face-centered cubic elemental silver / DFT (LDA) / volume per atom: 16.0 Å³ per atom; vs experimental value: volume = 16.87 Å³/atom (diffraction)
anti-CdCl2-type Cs2O [R-3m] / DFT (LDA) / volume per atom: 29.7 Å³ per atom; vs experimental value: volume = 33.10 Å³/atom (diffraction)
tetragonal Al3In [I4/mmm, No. 139] / rSCAN / volume per atom: 18.5 Å³ per atom
zirconium nickel stannide half-Heusler / DFT (PBEsol) / volume per atom: 18.6 Å³ per atom; vs experimental value: volume = 19.04 Å³/atom (diffraction)
cubic ZnIn2 [Fm-3m, No. 225] / PBE+SOC / volume per atom: 24.6 Å³ per atom
cubic zinc telluride (ZnTe) [F-43m, No. 216], biaxially strained by +0.8% in the (001) plane / PBE+D3(BJ) / volume per atom: 28.8 Å³ per atom; vs experimental value: unstrained ZnTe (F-43m): volume = 28.22 Å³/atom (diffraction)
trigonal GaBNP [P3m1, No. 156] / MACE-MPA-0+D3(BJ) (machine-learned potential) / volume per atom: 11.7 Å³ per atom
hexagonal cadmium(II) sulfide (CdS) [P63/mmc, No. 194] / DFT (r2SCAN) / volume per atom: 20.5 Å³ per atom; vs experimental value: CdS (F-43m): volume = 24.81 Å³/atom (diffraction)
tetragonal Mg3ZnO4 [I4/mmm, No. 139] / PET-OMAD-S+D3(BJ) (machine-learned potential) / volume per atom: 9.2 Å³ per atom
rhombohedral LiNCO [R3m, No. 160] / DFT (PBE) / volume per atom: 11.3 Å³ per atom
tetragonal LaRu2Ge2 [I4/mmm, No. 139] / DFT (PBE) / volume per atom: 19.3 Å³ per atom
B1 calcia, biaxially strained by +3.6% in the (001) plane / DFT (PBEsol) / volume per atom: 14.4 Å³ per atom; vs experimental value: unstrained CaO (Fm-3m): volume = 13.95 Å³/atom (298 K, diffraction)